SnSi2O6 (space group C2) | LDA | average volume per atom: 13.4 Å^3/atom
Al4Ga2P2Sb3As (space group P1) | MACE-MPA-0+D3(BJ) (machine-learned potential) | average volume per atom: 24.4 Å^3/atom
WNbTe4 (space group Pmn21) | LDA | average volume per atom: 25.0 Å^3/atom
CuPt-ordered GaP0.5As0.5 (space group R3m) | PBE | average volume per atom: 22.6 Å^3/atom
BiTeI (space group P3m1) | LDA | average volume per atom: 36.2 Å^3/atom
Sr2ZrTiO6 (space group I4/m) | rigid-ion Morse (force field) | average volume per atom: 13.1 Å^3/atom
CoFe3 (space group Cmmm) | PBEsol | average volume per atom: 11.0 Å^3/atom
ordered Mo0.5W0.5O3 (space group P4mm) | PBEsol | average volume per atom: 14.0 Å^3/atom
WP2 (space group C2/m) | PBEsol | average volume per atom: 14.5 Å^3/atom; vs expt.: volume = 14.60 Å³/atom (diffraction)
Al2Ga2NAs3 (space group Cm) | GFN1-xTB (tight binding) | average volume per atom: 19.5 Å^3/atom
Bi2Mg2Sr (space group P-3m1) | PBE | average volume per atom: 32.7 Å^3/atom
ordered Mg0.75Zn0.25O (space group Pm-3m) | PBEsol | average volume per atom: 9.4 Å^3/atom
Ag2Au (space group P-3m1) | PET-OMat-S (machine-learned potential) | average volume per atom: 17.8 Å^3/atom
Ti2ZrHfO8 (space group Imm2) | PBEsol | average volume per atom: 11.4 Å^3/atom
ordered Zn0.75Hg0.25Te (space group P-43m) | Stillinger-Weber (force field) | average volume per atom: 29.6 Å^3/atom
bcc Au | PET-MAD-S 1.6 (machine-learned potential) | average volume per atom: 17.8 Å^3/atom; vs expt.: Au (Fm-3m): volume = 16.96 Å³/atom (diffraction)